Calculated properties

When unstrained BaSi2 (Pnma) is measured, the band gap is 1.3 eV. With M06-SX, we obtain for BaSi2 in P6/mmm, hexagonal (-3% biaxial strain in the (11-20) plane) a computed band gap of 0.0 eV.
With rMS-RPBEl, we obtain for BaCu2HfS4 in I222, orthorhombic (on the lattice of BaCu2HfSe4) a computed band gap of 1.9 eV.
With DFT (LDA), we obtain for KAgZrF6 in P312, trigonal (at 10 GPa) a computed band gap of 2.5 eV.
With PBEsol+D3, we obtain for Na2AuH5 in I4mm, tetragonal a computed band gap of 0.6 eV.
In the lab, In0.5Ga0.5N (alloy, wurtzite, P63mc) shows a band gap of 1.75 eV (film, 295 K, optical absorption). With B3PW91, we obtain for ordered In0.5Ga0.5N in P-4m2, tetragonal (at 15 GPa) a computed band gap of 2.1 eV.
With DFT (LDA), we obtain for YNiSi in P4/nmm, tetragonal a computed band gap of 0.0 eV.
Calculations on ordered In0.5Ga0.5Al2NAs2 in Cm, monoclinic with r²SCAN+SOC yield a computed band gap of 0.0 eV.
With r²SCAN+D3(BJ), we obtain for AlSeH in P1, triclinic (on the lattice of GaSeH) a computed band gap of 2.1 eV.
With hybrid DFT (HSE06), we obtain for NbRu2CN2 in Amm2 a computed band gap of 0.0 eV.
With hybrid DFT (HSE06), we obtain for Rb2ZrClI3Br2 in Cm, monoclinic (+3% uniaxial strain along [001]) a computed band gap of 3.0 eV.
Calculations on Ba3FeBi2O9 in P-3m1 (at 6 GPa) with PBEsol+SOC yield a computed band gap of 0.0 eV.
With HISS, we obtain for CdGa4Bi4O in R3m a computed band gap of 0.0 eV.
With hybrid DFT (HSE06), we obtain for GaAl2Bi3 in Pmn21 (on the lattice of GaAl2Sb3) a computed band gap of 0.4 eV.
Calculations on BaMg2P2 in I4/mmm, tetragonal with hybrid DFT (HSE06) yield a computed band gap of 1.3 eV.
With HISS, we obtain for Ba2TeH2 in P-3m1, trigonal (at 8 GPa) a computed band gap of 2.3 eV.
With hybrid DFT (HSE06), we obtain for IrPTe in P213 a computed band gap of 1.6 eV.
In the lab, Mg0.5Zn0.5O (alloy) shows a band gap of 4.5 eV (film). With rSCAN, we obtain for MgZnO2 in P4/nmm (at 1.5 GPa) a computed band gap of 2.8 eV.
With SCAN+rVV10, we obtain for LiCa2PSe in P4/mmm, tetragonal a computed band gap of 1.7 eV.
With mBEEF, we obtain for L12 Ni3Ge a computed band gap of 0.0 eV.
Calculations on TiCu3 in Pm-3m, cubic (on the lattice of TiPd3) with hybrid DFT (HSE06) yield a computed band gap of 0.0 eV.
Experiment gives unstrained Ag3PS4 (Pmn21) an optical gap of 2.43 eV (at room temperature, by diffuse reflectance). Calculations on Ag3PS4 in P-43m (+1% biaxial strain in the (111) plane) with hybrid DFT (HSE06) yield a computed band gap of 1.2 eV.
Calculations on NaInI4 in I-4 with hybrid DFT (HSE06) yield a computed band gap of 3.9 eV.
Calculations on Nb3TiC2N2 in Pmm2, orthorhombic (on the lattice of Nb3VC2N2) with hybrid DFT (HSE06) yield a computed band gap of 0.0 eV.
Measurements on unstrained PbO (phase not stated) find a band gap of 2.8 eV. With hybrid DFT (HSE06), we obtain for PbO in Pmn21, orthorhombic (on the lattice of SnO) a computed band gap of 2.5 eV.
Calculations on CoNi4 in Immm with SCAN yield a computed band gap of 0.0 eV.
In experiments on unstrained CsF (Fm-3m), the band gap is 9.8 eV (single crystal, direct). Calculations on NaCl-type CsF (+1.6% uniaxial strain along [001], other dimensions held) with GW (G0W0@PBE) yield a computed band gap of 8.2 eV.
Calculations on In2ZnSnN4 in Pm, monoclinic with DFT (r2SCAN) yield a computed band gap of 0.0 eV.
Calculations on FrNa2AsTe4 in I-42m with hybrid DFT (HSE06) yield a computed band gap of 1.2 eV.
Calculations on K2NiF4-type Ba2ZrO4 with RS-DDH+SOC yield a computed band gap of 5.3 eV.
With DFT (LDA), we obtain for CuZnGa in P-62m, hexagonal a computed band gap of 0.0 eV.
Calculations on Al3PAs2 in P3m1, trigonal with evGW0@PBEsol yield a computed band gap of 2.4 eV.
Calculations on GaAlInB2N5 in Cm, monoclinic with GW (G0W0@r²SCAN) yield a computed band gap of 3.2 eV.